| crystal | symmetry | case | method | remark | result | measured |
|---|---|---|---|---|---|---|
| fluorite CdF2 | Fm-3m | - | OFR2 | - | enthalpy of formation -2.23 eV atom⁻¹ | formation enthalpy = -698.7 kJ/mol (298 K) |
| antifluorite Na2Se | Fm-3m | - | hybrid DFT (HSE06) | - | enthalpy of formation -1.18 eV atom⁻¹ | formation enthalpy = -341.4 kJ/mol (298 K) |
| bis-boronic acid | No. 14 | - | DFT (PBEsol) | - | mean atomic volume 9.6 Å³ per atom | volume = 8.98 Å³/atom (273 K, diffraction) |
| iridarsenite (iridium diarsenide) | No. 14 | - | hybrid DFT (HSE06) | - | enthalpy of formation -0.65 eV atom⁻¹ | - |
| C14 HfMn2 | No. 194 | - | DFT (PBEsol) | - | net magnetic moment μ 0.25 μB/atom | - |
| rutile-type zinc difluoride | - | - | hybrid DFT (HSE06) | the highest of several in any direction | ν_LO(Γ) 493 cm⁻¹ | - |
| tantalum tetrachloride | No. 12 | - | DFT (PBE) | - | a 13.601 Å; b 6.835 Å; lattice parameter c 8.870 Å; lattice angle β 130.27 ° | a = 11.898, b = 6.775, c = 8.145 Å (diffraction cell quoted from ICSD 402406, on the paper's own axes) |
| boron antimonide | No. 216 | - | hybrid DFT (HSE06) | - | calculated band-gap energy 1.23 eV | - |
| cubic Laves phase ScNi2 | - | - | hybrid DFT (HSE06) | - | net magnetic moment μ 0.03 μB/atom | - |
| alpha-beryllium chloride | - | - | hybrid DFT (HSE06) | - | enthalpy of formation -1.56 eV atom⁻¹ | formation enthalpy = -117.1 kcal/mol, or -1.693 eV/atom (α', direct combustion of elements) |
| arsenic(III) iodide | No. 148 | - | DFT (PBEsol) | it relaxed far from the starting structure | mean atomic volume 36.6 Å³ per atom | volume = 40.19 Å³/atom (diffraction) |
| BaPd(IO3)4 | P1 | on the r2SCAN structure | G0W0@r2SCAN | - | calculated band-gap energy 4.13 eV | band gap = 1.97 eV (UV-vis diffuse reflectance) |